First-principles data

B20 NiSi (#198) was studied in SevenNet-0 (machine-learned potential), where its enthalpy of formation equals -0.45 eV/atom. When NiSi (Pnma) is measured, the formation enthalpy is -20.6 kcal/mol (298 K).

BaPbF4 (barium lead fluoride) (#166) (in the unit cell of SrPbF4) was studied in SevenNet-l3i5 (machine-learned potential) (remark: without LO-TO splitting), where its highest-frequency Γ mode without LO–TO splitting equals 328 cm⁻¹.

Sc2AlGaSiO8 (#8) (-1% (010) biaxial strain) was studied in PET-MAD-S 1.6 (machine-learned potential), where its cell volume per atom equals 10.2 Å³/atom.

CaPbTi2O5Se (#38) was studied in SevenNet-l3i5 (machine-learned potential), where its enthalpy of formation equals -2.41 eV/atom.

intermetallic TaWMo2 (#10) (+1% (001) biaxial strain) was studied in r²SCAN, where its longest Mo bond length in the first coordination shell equals 2.802 Å and its out-of-plane strain normal to (001) equals -0.902 %.

Cu3In2GaSe6 (copper indium gallium selenide) (#115) (-1% (001) biaxial strain) was studied in revPBE+D3(BJ), where its cell volume per atom equals 23.2 Å³/atom.

HfTaC2 (hafnium tantalum carbide) (#6) was studied in PET-MAD-S 1.6 (machine-learned potential), where its softest optical mode frequency at q = 0 (negative if unstable) equals 91.72 cm⁻¹.

Mg2Zn2SSe3 (#156) (+1% (0001) biaxial strain) was studied in GGA-PBEsol, where its cell length a equals 4.079 Å, its unit-cell parameter c equals 13.12 Å, its density equals 3.936 g/cm^3, its average nearest-neighbour interatomic distance equals 2.445 Å, its minimum first-shell distance around Zn equals 2.326 Å and its longest Zn bond length in the first coordination shell equals 2.480 Å.

Within GGA-PBE, Zn2SSe (#115) is found to have a cell volume per atom of 22.0 Å³/atom.

Ga2AlP2As (#156) was studied in PET-OMAD-S (machine-learned potential), where its stiffness matrix element C44 equals 36.15 GPa.

cubic perovskite KNiF3 (#221) (-0.75% (001) biaxial strain) was studied in r²SCAN (remark: not the ground state; without LO-TO splitting), where its highest-frequency Γ mode without LO–TO splitting equals 466 cm⁻¹. When unstrained KNiF3 (Pm-3m) is measured, the highest zone-centre phonon is 447.5 cm⁻¹ (infrared reflectivity fit).

Within PBE+SOC, CdO (Fm-3m) (at 8 GPa) is found to have a D(E) averaged from about 0.2 eV below to about 0.2 eV above EF of 0.034 states/eV per atom.